Fe6PtNi (P4/mmm), neutral Fe vacancy (next to 8 Fe), 32-atom cell by PBE => DOS within ~0.4 eV of E_F 0.943 states/eV per atom, spin polarization around the Fermi energy -66.22 %, cell spin magnetic moment 68.66 μ_B, maximum local spin moment 2.947 μ_B
rocksalt ZnO, (1 1 0) facet, 9.1 Å thick layer by PBEsol => mean NN distance 2.046 Å, separation of the film's two opposite outermost atomic planes 7.451 Å, minimum distance between any two atoms 2.021 Å
N1 Ru1 V1 (I-4m2, no. 119), O substituting for N (O_N) (next to 2 Ru and 4 V), 1 out of 10 by PBE => energy of substitution -1.42 eV
As4 Ca3 In2 (Pnnm, no. 58), neutral Ca monovacancy (V_Ca) (10-fold site), calculated in a cell of 36 atoms by PBEsol => calculated largest gap near E_F 0.237 eV, calculated E_LUMO − E_HOMO 0.000 eV
211 MAX phase Nb2CAl, neutral Al monovacancy (V_Al), 32-atom simulation cell, with respect to the elemental phases by LDA (remark: doubtful: it includes the strain energy of another functional's geometry) => energy of formation 3.53 eV
In1 Sn3 (Fm-3m, no. 225) by PBE (remark: doubtful) => DOS within ~0.4 eV of E_F 0.582 states/eV per atom
rocksalt MgO, (0 0 1) facet, 6.2 Å thick layer by LDA => surface energy per unit area 1.17 J/m^2 [experimental value: surface energy 1.2 J/m² ((001) face, extrapolated to 0 K, cleavage or contact angle)]
thortveitite-type In2Ge2O7 (C2/m, no. 12), (1 1 0) facet, 15.7 Å thick layer by vdW-DF2 => electron affinity 6.13 eV
FeSi-type RuGe, P substituting for Ge (P_Ge), 1 out of 16 by PBE (remark: doubtful: it includes the strain energy of another functional's geometry) => energy of substitution -0.43 eV
alpha-Ga2O3, (0001) facet, 6.7 Å thick layer by HSE06@PBE => ionization energy 8.19 eV
Bi2 Se1 Te2 (R3m, no. 160), isolated sheet, 1-layer slab by LDA (remark: doubtful) => ionization energy 5.99 eV
orthorhombic GeS (Pnma, no. 62), isolated sheet, 1-layer slab by optB88-vdW => conduction-band effective mass 0.28 m₀
Cd2 Mg2 Se3 Te1 (P3m1, no. 156), (11-20) facet, 8.8 Å thick layer by PBE => calculated lowest direct bandgap 1.891 eV
ordered In0.5Al1.5O3 (R3, no. 146) by r2SCAN => E_f -2.88 eV atom⁻¹
Ni1 Si2 Ti1 (P4/mmm, no. 123), Nb substituting for Ti (Nb_Ti), 1 out of 8 by PBEsol => energy of substitution 0.62 eV
ordered Ge0.25Si1.75C (P3m1, no. 156), neutral Si monovacancy (V_Si) (site 3 of 7), 36-atom simulation cell, with respect to the elemental phases by rev-vdW-DF2 (remark: doubtful) => energy of formation -2.04 eV
Hg3 Li1 (P6_3/mmc, no. 194), neutral B interstitial (B_i), +1.2% biaxial strain in the (0001) plane, 24-atom supercell by PBE+D3 => DOS within ~0.4 eV of E_F 0.297 states/eV per atom
Cd1 Mg1 O6 Zn4 (Cm, no. 8) by r2SCAN => calculated band-gap energy 1.14 eV
CuSn3O4 (I4mm) by LDA => atomic volume 16.3 Å³ per atom
Ga1 Ti2 (P6_3/mmc, no. 194), (10-10) facet, 11.6 Å thick layer by vdW-DF-C09 => DOS within ~0.2 eV of E_F 1.446 states/eV per atom
Cd4 S2 Te3 Zn1 (Cm, no. 8), neutral Cd monovacancy (V_Cd) (next to 1 S and 3 Te), 30-atom simulation cell, with respect to the elemental phases by PBE => energy of formation 2.18 eV
ordered W0.6Mo0.4 (C2/m, no. 12), (1 0 0) facet, 19.5 Å thick layer by r2SCAN (remark: doubtful: it includes the strain energy of another functional's geometry) => surface energy per unit area 3.69 J/m^2
InCu3O2 (R-3m), (0001) surface, 6.5 Å film by PBE => ionization energy 4.67 eV
ordered Hf0.75Ti1.25N (Amm2, no. 38) by PET-OMat-S (machine-learned potential) => atomic volume 13.6 Å³ per atom
CaF2-type CoSi2, (1 1 1) facet, 15.3 Å thick layer by LDA => WF 5.28 eV [experimental value: CoSi2 (Fm-3m): work function 4.4 eV (approximate mid-value of reported values)]
Nb1 Se2 (P6_3/mmc, no. 194), isolated sheet, 2-layer by LDA => cleaving energy 0.38 J/m^2
Ge2 Mo1 Si2 W1 (Amm2, no. 38) by PET-OMat-S (machine-learned potential) => atomic volume 14.5 Å³ per atom
Cd1 Cl2 (Pnnm, no. 58) by LDA => atomic volume 23.5 Å³ per atom [experimental value: Cd1 Cl2 (R-3m): volume 24.94 Å³/atom (diffraction)]
Nb1 S2 Se2 W1 (P-6m2, no. 187), neutral antisite Se on the W sublattice (Se_W), 24-atom simulation cell, with respect to the elemental phases by PBE+D3(BJ) => energy of formation 5.12 eV
Zn2TeSe (P-4m2) by PBE+U => mixing energy relative to ZnSe and ZnTe in the F-43m structure 22.04 meV per atom
La1 Na1 O2 (R-3m, no. 166), (11-20) facet, 5.5 Å thick layer by PBEsol => ionization energy 3.38 eV
Au1 Mg3 (P6_3/mmc, no. 194), (0001) facet, 12.8 Å thick layer by PBE => DOS within ~0.2 eV of E_F 0.343 states/eV per atom